According to PBE+D3(BJ), ordered W₀.₅Mo₀.₅S₂ (P6̄m2) (-1.2% biaxial strain in the (0001) plane) has a static dielectric constant of 12.2.
At the PBE0@PBE level, In3AlP4 (P-43m) (+2.4% biaxial strain in the (001) plane) shows a calculated minimum direct band gap of 2.243 eV. Experiment gives In3AlP4 (alloy, P63mc) a band gap of 2.05 eV (nanostructure, 300 K, cathodoluminescence).
At the r2SCAN level, Nb₃WS₈ (Cmmm) (at 6 GPa) shows an average volume per atom of 19.0 Å3/atom.
According to PBE+D3(BJ), AuAlCl4 (C2/m) has a ΔEf of -0.98 eV atom⁻¹.